trigonal Zr2HfS3Se3 (P3m1, trigonal) by r2SCAN+rVV10 (remark: without LO-TO splitting) → highest phonon wavenumber at q = 0 (without LO–TO splitting) 329 cm^-1
rhombohedral ScCsSe2 (R3m, rhombohedral) by N12 → formation energy from the elements -1.40 eV atom⁻¹
cubic Ba2Ge (Fm-3m, cubic) by PBEsol → formation energy from the elements -0.48 eV atom⁻¹
orthorhombic Cu2Ag2CaSrSi4 (C222, orthorhombic) by PET-OMAD-S (machine-learned potential) → formation energy from the elements -0.36 eV atom⁻¹
triclinic GaInAg2SSe3 (P1, triclinic) by PET-OMAD-S (machine-learned potential) → wavenumber of the lowest-lying optical phonon at the Brillouin zone centre (negative if imaginary) 25.60 cm^-1
trigonal Zn3BeSSe3 (P3m1, trigonal) by DD-RSH-CAM → theoretical band gap 3.50 eV
rhombohedral Cd5SSe3Te (R3m, rhombohedral), uniaxial [11-20] strain of -2.4% by r2SCAN (remark: without LO-TO splitting) → highest phonon wavenumber at q = 0 (without LO–TO splitting) 277 cm^-1
Sn3SeS5 (P3m1), -0.75% biaxial strain in the (0001) plane by r2SCAN+D3(BJ) → lattice parameter a 3.659 angstrom, lattice constant c 18.10 angstrom, density ρ 4.710 g/cm3, mean nearest-neighbour distance 2.580 angstrom, min. Se–1NN distance 2.662 angstrom, longest Se–X distance (X = first-shell neighbor) 2.662 angstrom
cubic boron arsenide (F-43m, cubic), uniaxial [001] strain of +2% by HSE06 → theoretical band gap 1.69 eV [lab value: unstrained BAs (zincblende, F-43m): band gap = 1.83 eV (single crystal, UV-Vis transmission)]
BaLaAu2As2 (P-3m1) by PET-OMat-S (machine-learned potential) → Voigt–Reuss–Hill shear modulus 29.19 GPa, E_VRH 75.69 GPa, elastic modulus C11 113.4 GPa, elastic modulus C12 47.18 GPa, elastic modulus C13 40.93 GPa, elastic modulus C33 82.11 GPa
tetragonal In2Mg2BrCl5 (I4/mmm, tetragonal) by r2SCAN (remark: doubtful: the cell and its end members may not have kept one structure) → ΔH_mix relative to MgInCl3 (Pm-3m) and MgInBr3 (Pm-3m) 1.725 meV per atom
Tl3BiSe4 (I4/mmm) by OFR2 → atomic volume 27.4 Å^3/atom
tetragonal Ni2LaSrN2 (P-4m2, tetragonal) by r2SCAN → formation energy from the elements -0.82 eV atom⁻¹
orthorhombic CuNiRhZr (Pmmm, orthorhombic) by OFR2 → formation energy from the elements -0.49 eV atom⁻¹
trigonal WSnS2Te2 (P3m1, trigonal) by rVV10 → theoretical band gap 0.00 eV
tetragonal InCuSc2 (P4/mmm, tetragonal), P = 1 GPa by PBEsol → DOS within ~0.2 eV of EF 0.842 states/eV per atom, mean Fermi speed 2.940 10⁵ m/s